First-principles data

With DFT-PBE, we obtain for ordered Na0.4Li0.6F (I4/mmm) (+3% (001) biaxial strain) a strain energy E_s of 5.529 meV atom⁻¹ and an average in-plane stress (σ_xx + σ_yy)/2 (tensile > 0) of 2.574 GPa. Calculations on ordered Ta0.5Nb0.5P (Pmm2) with DFT-PBEsol yield a cell volume per atom of 16 A^3/atom. Calculations on ordered Si0.5Ge0.5 (P3m1) with DFT-PBE yield a cell volume per atom of 22 A^3/atom. With rigid-ion Morse (force field), we obtain for Ba2ZrSnO6 (P4/mmm) (uniaxial strain ∥ [100]: +1%) a cell volume per atom of 15 A^3/atom. Calculations on K2NbBiO6 (R3) with MACE-MPA-0 (machine-learned potential) yield a formation energy per atom of -1.9 eV/atom. Experimentally, NaNbO3 (Pbcm) has a bulk modulus of 157.5 GPa (298 K). With DFT-PBEsol, we obtain for cubic perovskite sodium niobium oxide a B_0 of 194 GPa. With DFT-PBE, we obtain for TiNbSi4 (Amm2) an a-axis length of 3.595 Å, a lattice parameter b of 3.552 Å, a cell parameter along the c axis of 13.80 Å, a mass density of 4.771 g/cm^3 and a mean nearest-neighbour distance of 2.519 Å. Calculations on Zn2Sn2P3As (C2) (+1% biaxial strain in the (010) plane) with PET-MAD-S 1.6 (machine-learned potential) yield a cell volume per atom of 24 A^3/atom. When TeO2 (P43212) is measured, the smallest direct gap is 3.79 eV (alpha-TeO2 (paratellurite), powder, diffuse reflectance spectroscopy). With DFT-PBE, we obtain for TeO2 (tellurium dioxide) (P43212) a calculated lowest direct bandgap of 2.513 eV. Calculations on MnFe2Ni3 (C2/m) (-1% biaxial strain in the (100) plane) with DFT-PBEsol yield a cell volume per atom of 11 A^3/atom. Calculations on TiMo2ReS8 (P3m1) (+1% biaxial strain in the (0001) plane) with PBE+D3(BJ) yield a strain component in the direction normal to (0001) of -0.309 %. With PET-MAD-S 1.6 (machine-learned potential), we obtain for CdGeAs2 (cadmium germanium arsenide) (Aem2) (+1.6% (100) biaxial strain) a strain energy E_s of 4.498 meV atom⁻¹ and an average in-plane stress (σ_xx + σ_yy)/2 (tensile > 0) of 1.729 GPa. With rev-vdW-DF2, we obtain for Sn2Ge2SSe3 (Pm) (at a pressure of 3 GPa) an a-axis length of 4.300 Å, a lattice parameter b of 3.933 Å, a cell parameter along the c axis of 10.88 Å, a mass density of 5.883 g/cm^3, a mean nearest-neighbour distance of 2.625 Å and a minimum first-shell distance around Se of 2.578 Å. With PET-MAD-S 1.6 (machine-learned potential), we obtain for YGa3Al4N8 (Pm) a B_0 of 182 GPa. Calculations on TaW3S8 (P-6m2) with r2SCAN+D3(BJ) yield a density of electronic states g(E) within roughly 0.4 eV on either side of the Fermi level of 0.165 states/eV per atom. Experimentally, GaAs (zincblende, F-43m) has a bulk modulus of 75.5 GPa (300 K). Calculations on GaAs (P63/mmc) with DFT-PBE yield a B_0 of 69 GPa. With SCAN, we obtain for RbBiF4 (R-3m) (in the KBiF4 lattice) a calculated lowest direct bandgap of 4.945 eV. With GW (G₀W₀@LDA), we obtain for Mg2AsCl (P3m1) a calculated E_gap of 2.0 eV. With DFT-PBEsol, we obtain for Ru2Ni (P4/nmm) a mass density of 11.61 g/cm^3, a mean nearest-neighbour distance of 2.550 Å, an a-axis length of 2.631 Å, a cell parameter along the c axis of 10.79 Å and an average distance from the Ru site to the atoms in its nearest-neighbour shell of 2.698 Å. With PET-OMat-S (machine-learned potential), we obtain for LaCrGe3 (P63/mmc) (+3% biaxial strain parallel to (11-20), zero out-of-plane strain) a strain energy E_s of 19.27 meV atom⁻¹ and an average in-plane stress (σ_xx + σ_yy)/2 (tensile > 0) of 4.904 GPa. With DFT-PBE, we obtain for TiIrGe2 (Pmn21) a cell volume per atom of 17 A^3/atom. With DFT-r2SCAN, we obtain for GeC7 (P-43m) an electron effective mass of 0.41 m₀. With DFT-PBE, we obtain for a two-dimensional crystal of TaSe2 (tantalum diselenide) (+1.5% uniaxial strain along the shortest lattice vector) a density of electronic states g(E) within roughly 0.2 eV on either side of the Fermi level of 0.809 states/eV per atom, a strain energy E_s of 2.032 meV atom⁻¹ and an in-plane uniaxial stress (+ tensile, − compressive) of 1.223 N/m. In experiments on Ga (Cmce), the volume is 19.47 Å³/atom (diffraction). With SevenNet-0 (machine-learned potential), we obtain for α-gallium (remark: doubtful: it relaxed to a cell whose proportions differ from the given one's by over 8%) a cell volume per atom of 20 A^3/atom. When SrCuO2 (P4/mmm) is measured, a = 3.926, c = 3.432 Å (powder). When SrCuO2 (Cmcm) is measured, the density is 5.32 g/cm³ (single crystal, X-ray density). Calculations on infinite-layer SrCuO2 (P4/mmm) with DFT-PBE yield a mass density of 5.603 g/cm^3, a mean nearest-neighbour distance of 2.139 Å, an a-axis length of 3.951 Å, a cell parameter along the c axis of 3.478 Å and a mean distance between the strontium site and the 8 closest atoms of 2.632 Å. With DFT (LDA), we obtain for ZnPt (Pm-3m) a density of electronic states g(E) within roughly 0.2 eV on either side of the Fermi level of 0.450 states/eV per atom. Calculations on CaSnZr2Se6 (P4/mmm) with SevenNet-l3i5 (machine-learned potential) yield a cell volume per atom of 29 A^3/atom. Calculations on ScGaGeSiO7 (P1) (-1% (001) biaxial strain) with DFT-r2SCAN yield a largest Ga–ligand distance in the first coordination shell of 2.026 Å and a strain component in the direction normal to (001) of 0.820 %. With vdW-DF-C09, we obtain for NbVNi6 (C2/m) (uniaxial strain ∥ [001]: -2%) a density of electronic states g(E) within roughly 0.2 eV on either side of the Fermi level of 0.537 states/eV per atom, a strain energy E_s of 2.402 meV atom⁻¹ and a longitudinal stress in uniaxial tension (+) or compression (−) of -3.462 GPa. Calculations on CsCl-type InRh (Pm-3m) with MACE-MPA-0 (machine-learned potential) yield a longitudinal wave velocity of the polycrystalline aggregate of 4.385 km/s, a transverse sound velocity v_t of the polycrystalline aggregate of 2.096 km/s and a Debye temperature from elastic constants of 273.0 K. With GLLB-SC, we obtain for a two-dimensional crystal of ordered InTe0.25S0.75 (under an in-plane biaxial strain of +2%) a calculated lowest direct bandgap of 2.892 eV. Calculations on Fe4Ni (Fmmm) (-1% (001) biaxial strain) with DFT-PBEsol yield a largest Ni–ligand distance in the first coordination shell of 2.411 Å and a strain component in the direction normal to (001) of 0.779 %.